Computed values

[PBE+D3(BJ)+U] EuZn2P2 (space group No. 164): magnetic moment = 1.4 μB per atom; vs experiment: saturation moment per atom = 1.4 μB (trigonal anti-La2O3 (CaAl2Si2) type, single crystal, in a saturating field, magnetisation versus field)
[r2SCAN] Sr2VTaO6 (space group No. 123): magnetic moment = 0.2 μB per atom
[r2SCAN] (001)-oriented B27 FeB surface, t_film = 7.9 Å: magnetic moment = 1.0 μB per atom
[PBE] CoCu2 (space group No. 164): magnetic moment = 0.5 μB per atom
[PBE] CaZnCr4S8 (space group F-43m): magnetic moment = 0.9 μB per atom
[r2SCAN] Ba2MnCoO6 (space group No. 164): magnetic moment = 0.4 μB per atom
[PBEsol] Ni3Cl5Br (space group No. 8): magnetic moment = 0.7 μB per atom
[PBEsol] PtNi2 (space group P2/m), (001) surface, 6.3 Å film: magnetic moment = 0.6 μB per atom
[PBEsol] HfO2, (001) film, about 8 Å thick, with V for the outermost Hf: magnetic moment = 0.1 μB per atom
[PBEsol] TiTaO4 (space group No. 31): magnetic moment = 0.1 μB per atom
[PBEsol] (001)-oriented CeTe surface (space group No. 225), t_film = 12.5 Å: magnetic moment = 0.5 μB per atom
[PBE] (001)-oriented AuCuFe2Bi2 surface (space group No. 115), t_film = 15.2 Å: magnetic moment = 0.9 μB per atom
[PBE] As2FeAlO6 (space group No. 160): magnetic moment = 0.5 μB per atom
[PBE] CoAl (space group No. 166): magnetic moment = 0.7 μB per atom
[PBEsol] (111)-oriented fluorite EuF2 surface, t_film = 10.0 Å: magnetic moment = 2.3 μB per atom
[PBEsol] (110)-oriented CoCuAl2 surface (space group No. 123), t_film = 8.0 Å: magnetic moment = 0.0 μB per atom
[PBEsol] MgCrPCl (space group No. 25): magnetic moment = 1.0 μB per atom
[PBE] Fe3Sn, (0001)-oriented film, t ≈ 8 Å, outermost Sn atoms replaced with Ga: magnetic moment = 1.8 μB per atom
[PBE] Fe4Ni (space group No. 87): magnetic moment = 2.2 μB per atom; vs experiment: Fe0.8Ni0.2 (alloy): saturation moment per atom = 2.22 μB
[LDA] (100)-oriented CoMnAs2 surface (space group No. 31), t_film = 3.4 Å: magnetic moment = 0.5 μB per atom
[LDA (VWN)] MnAu2Al (space group Fm-3m), (110) surface, 4.5 Å film: magnetic moment = 1.1 μB per atom
[PBEsol] Ni: magnetic moment = 0.6 μB per atom; vs experiment: saturation moment per atom = 0.6 μB (fcc)
[PBEsol] FeCoB2 (space group No. 31): magnetic moment = 0.3 μB per atom
[PBEsol] FeNiB (space group Ima2), (010) surface, 5.0 Å film: magnetic moment = 0.9 μB per atom
[r²SCAN+rVV10] Co (space group Fd-3m), (111) surface, 5.6 Å film: magnetic moment = 1.9 μB per atom
[r2SCAN] (0001)-oriented Ni9Al2Ge surface (space group No. 164), t_film = 12.2 Å: magnetic moment = 0.2 μB per atom
[optB88-vdW] Fe2CoNi (space group No. 51): magnetic moment = 1.7 μB per atom
[PBEsol] FeCo, (110) film, about 10 Å thick, with Ti for the outermost Co (remark: doubtful): magnetic moment = 1.4 μB per atom
[r²SCAN+rVV10] CoRu (space group P4/mmm), (110) surface, 7.2 Å film (remark: doubtful): magnetic moment = 1.3 μB per atom
[vdW-DF-cx] (111)-oriented CuRu3 surface (space group No. 221), t_film = 4.3 Å: magnetic moment = 0.2 μB per atom
[LDA+U] NiHfO3 (space group No. 148): magnetic moment = 0.4 μB per atom
[optB88-vdW] (111)-oriented gamma′-Ni3Al surface, t_film = 8.1 Å: magnetic moment = 0.2 μB per atom